{"formula": "CN2Nb2Zr", "sg": "P-3m1", "xc": "MACE-MPA-0 (machine-learned potential)", "GH [GPa]": 110.8, "modulus of elasticity (Hill average) [GPa]": 292.3, "elastic stiffness coefficient c11 [GPa]": 401.9, "elastic stiffness coefficient c12 [GPa]": 187.3, "elastic stiffness coefficient c13 [GPa]": 216.2, "elastic stiffness coefficient c33 [GPa]": 374.4}
{"formula": "Fe-Ru-Ni compound Fe2RuNi2", "sg": "R-3m", "xc": "MACE-MPA-0 (machine-learned potential)", "GH [GPa]": 67.37, "modulus of elasticity (Hill average) [GPa]": 178.5, "elastic stiffness coefficient c11 [GPa]": 286.4, "elastic stiffness coefficient c12 [GPa]": 121.4, "elastic stiffness coefficient c13 [GPa]": 103.0, "elastic stiffness coefficient c33 [GPa]": 299.6}
{"formula": "Cd2PbSnS4 (cadmium lead tin sulfide)", "sg": "Cmmm", "xc": "PET-OMAD-S (machine-learned potential)", "GH [GPa]": 25.64, "modulus of elasticity (Hill average) [GPa]": 67.80, "VRH Poisson's ratio": 0.322, "longitudinal wave velocity of the polycrystalline aggregate [km s⁻¹]": 3.917, "S-wave velocity of the polycrystalline material [km s⁻¹]": 2.007, "Debye temperature from elastic constants [K]": 238.3}
{"formula": "Ta-W-Co-Ni compound TaW2Co8Ni", "sg": "Pmm2", "xc": "MACE-MPA-0 (machine-learned potential)", "GH [GPa]": 137.3, "modulus of elasticity (Hill average) [GPa]": 348.6, "VRH Poisson's ratio": 0.269, "longitudinal wave velocity of the polycrystalline aggregate [km s⁻¹]": 5.874, "S-wave velocity of the polycrystalline material [km s⁻¹]": 3.301, "Debye temperature from elastic constants [K]": 479.7}
{"formula": "MgZrOs2C4", "sg": "P4mm", "xc": "PET-OMAD-S (machine-learned potential)", "GH [GPa]": 57.91, "modulus of elasticity (Hill average) [GPa]": 159.1, "elastic stiffness coefficient c11 [GPa]": 328.2, "elastic stiffness coefficient c12 [GPa]": 154.5, "elastic stiffness coefficient c13 [GPa]": 161.8, "elastic stiffness coefficient c33 [GPa]": 277.8}
{"formula": "AsF6Na", "sg": "Fm-3m", "xc": "DFT-PBEsol", "GH [GPa]": 8.40, "modulus of elasticity (Hill average) [GPa]": 22.22, "elastic stiffness coefficient c11 [GPa]": 51.22, "elastic stiffness coefficient c12 [GPa]": 5.79, "elastic stiffness coefficient c44 [GPa]": 3.66}
{"formula": "Sc2O3 (scandium oxide)", "sg": "P-3m1", "xc": "DFT-PBEsol", "GH [GPa]": 39.85, "modulus of elasticity (Hill average) [GPa]": 111.4, "elastic stiffness coefficient c11 [GPa]": 298.5, "elastic stiffness coefficient c12 [GPa]": 172.9, "elastic stiffness coefficient c13 [GPa]": 129.4, "experimental value": "Sc2O3 (Ia-3): shear modulus = 90.5 GPa (on a polycrystal); Sc2O3 (cubic, Ia-3): Young's modulus = 220 GPa (293 K)"}
{"formula": "cubic CsI3Sn", "sg": "Pm-3m", "xc": "DFT-PBE", "GH [GPa]": 7.23, "modulus of elasticity (Hill average) [GPa]": 18.74, "elastic stiffness coefficient c11 [GPa]": 36.02, "elastic stiffness coefficient c12 [GPa]": 5.05, "elastic stiffness coefficient c44 [GPa]": 4.09}
{"formula": "TaCuAl10", "sg": "R-3", "xc": "EAM (force field)", "GH [GPa]": 23.28, "modulus of elasticity (Hill average) [GPa]": 63.84, "elastic stiffness coefficient c11 [GPa]": 132.2, "elastic stiffness coefficient c12 [GPa]": 77.56, "elastic stiffness coefficient c13 [GPa]": 53.68, "elastic stiffness coefficient c33 [GPa]": 116.4}
{"formula": "GaN (gallium nitride)", "sg": "P63/mmc", "xc": "DFT-PBE", "GH [GPa]": 80.45, "modulus of elasticity (Hill average) [GPa]": 201.9, "energy relative to wurtzite [meV/atom]": 235.5, "VRH Poisson's ratio": 0.255, "longitudinal wave velocity of the polycrystalline aggregate [km s⁻¹]": 6.414, "experimental value": "GaN (P63mc): shear modulus = 123 GPa (isotropic average of measured elastic constants), Young's modulus = 320 GPa; GaN (wurtzite, P63mc): Poisson's ratio = 0.23, longitudinal speed of sound = 8 km/s"}
{"formula": "Co2Ni3Si10", "sg": "Immm", "xc": "SevenNet-l3i5 (machine-learned potential)", "GH [GPa]": 31.57, "modulus of elasticity (Hill average) [GPa]": 89.32, "VRH Poisson's ratio": 0.415, "longitudinal wave velocity of the polycrystalline aggregate [km s⁻¹]": 6.665, "S-wave velocity of the polycrystalline material [km s⁻¹]": 2.542, "Debye temperature from elastic constants [K]": 364.9}
{"formula": "MgCoNi2C (magnesium cobalt nickel carbide)", "sg": "P4/mmm", "xc": "SevenNet-0 (machine-learned potential)", "GH [GPa]": 32.49, "modulus of elasticity (Hill average) [GPa]": 90.45, "elastic stiffness coefficient c11 [GPa]": 205.7, "elastic stiffness coefficient c12 [GPa]": 123.9, "elastic stiffness coefficient c13 [GPa]": 89.13, "elastic stiffness coefficient c33 [GPa]": 242.9}
{"formula": "B3AlP2As2", "sg": "R3m", "xc": "PET-OMat-S (machine-learned potential)", "GH [GPa]": 64.63, "modulus of elasticity (Hill average) [GPa]": 161.4, "elastic stiffness coefficient c11 [GPa]": 186.0, "elastic stiffness coefficient c12 [GPa]": 24.96, "elastic stiffness coefficient c13 [GPa]": 84.27, "elastic stiffness coefficient c33 [GPa]": 244.2}
{"formula": "rock-salt MgSe", "xc": "PET-OMat-S (machine-learned potential)", "GH [GPa]": 42.01, "modulus of elasticity (Hill average) [GPa]": 103.1, "elastic stiffness coefficient c11 [GPa]": 118.0, "elastic stiffness coefficient c12 [GPa]": 35.46, "elastic stiffness coefficient c44 [GPa]": 42.51, "VRH Poisson's ratio": 0.227}
{"formula": "Pb2SnTiO6", "sg": "Fm-3m", "case": "at 3 GPa", "xc": "DFT-PBEsol", "GH [GPa]": 71.91, "modulus of elasticity (Hill average) [GPa]": 191.5, "elastic stiffness coefficient c11 [GPa]": 320.7, "elastic stiffness coefficient c12 [GPa]": 124.0, "elastic stiffness coefficient c44 [GPa]": 58.20}
{"formula": "LaPb2TaO6 (lanthanum lead tantalum oxide)", "sg": "R-3", "xc": "SevenNet-l3i5+D3(BJ) (machine-learned potential)", "GH [GPa]": 34.79, "modulus of elasticity (Hill average) [GPa]": 93.61, "elastic stiffness coefficient c11 [GPa]": 157.7, "elastic stiffness coefficient c12 [GPa]": 98.31, "elastic stiffness coefficient c13 [GPa]": 67.32, "elastic stiffness coefficient c33 [GPa]": 137.9}
{"formula": "Mn-Fe-Pt compound MnFePt6", "sg": "P4/mmm", "xc": "PET-OMat-S (machine-learned potential)", "GH [GPa]": 77.16, "modulus of elasticity (Hill average) [GPa]": 204.6, "elastic stiffness coefficient c11 [GPa]": 318.7, "elastic stiffness coefficient c12 [GPa]": 109.7, "elastic stiffness coefficient c13 [GPa]": 160.8, "elastic stiffness coefficient c33 [GPa]": 262.7}
{"formula": "ordered Mg0.2Hg0.8Se", "sg": "I-4m2", "xc": "PET-OMat-S (machine-learned potential)", "GH [GPa]": 14.94, "modulus of elasticity (Hill average) [GPa]": 40.01, "elastic stiffness coefficient c11 [GPa]": 67.67, "elastic stiffness coefficient c12 [GPa]": 22.74, "elastic stiffness coefficient c13 [GPa]": 35.89, "elastic stiffness coefficient c33 [GPa]": 50.22}
{"formula": "W-Ru compound WRu2", "sg": "Fd-3m", "xc": "PET-MAD-S 1.6 (machine-learned potential)", "GH [GPa]": 118.3, "modulus of elasticity (Hill average) [GPa]": 315.0, "elastic stiffness coefficient c11 [GPa]": 463.9, "elastic stiffness coefficient c12 [GPa]": 236.1, "elastic stiffness coefficient c44 [GPa]": 121.3}
{"formula": "Cu2InScO4 (copper indium scandium oxide)", "sg": "P-3m1", "xc": "DFT-PBEsol", "GH [GPa]": 41.86, "modulus of elasticity (Hill average) [GPa]": 114.3, "elastic stiffness coefficient c11 [GPa]": 196.8, "elastic stiffness coefficient c12 [GPa]": 75.40, "elastic stiffness coefficient c13 [GPa]": 109.5}
{"formula": "FeSi-type RuSi", "sg": "P213", "xc": "DFT-PBEsol", "GH [GPa]": 109.0, "modulus of elasticity (Hill average) [GPa]": 282.3, "elastic stiffness coefficient c11 [GPa]": 327.5, "elastic stiffness coefficient c12 [GPa]": 179.7, "elastic stiffness coefficient c44 [GPa]": 141.4}
{"formula": "Al4N3P", "sg": "P-43m", "xc": "DFT-PBE", "GH [GPa]": 85.59, "modulus of elasticity (Hill average) [GPa]": 214.6, "elastic stiffness coefficient c11 [GPa]": 217.9, "elastic stiffness coefficient c12 [GPa]": 109.0, "elastic stiffness coefficient c44 [GPa]": 116.0, "VRH Poisson's ratio": 0.254}
{"formula": "YGa2N3 (yttrium gallium nitride)", "sg": "Immm", "xc": "DFT-PBEsol", "GH [GPa]": 79.72, "modulus of elasticity (Hill average) [GPa]": 209.8, "VRH Poisson's ratio": 0.316, "longitudinal wave velocity of the polycrystalline aggregate [km s⁻¹]": 6.655, "S-wave velocity of the polycrystalline material [km s⁻¹]": 3.454}
{"formula": "ordered In0.5Ga0.5P0.5As0.5", "sg": "Pmm2", "xc": "DFT (LDA)", "GH [GPa]": 38.63, "modulus of elasticity (Hill average) [GPa]": 98.29, "VRH Poisson's ratio": 0.272, "empirically predicted hardness HV [GPa]": 5.833, "longitudinal wave velocity of the polycrystalline aggregate [km s⁻¹]": 4.903, "S-wave velocity of the polycrystalline material [km s⁻¹]": 2.743}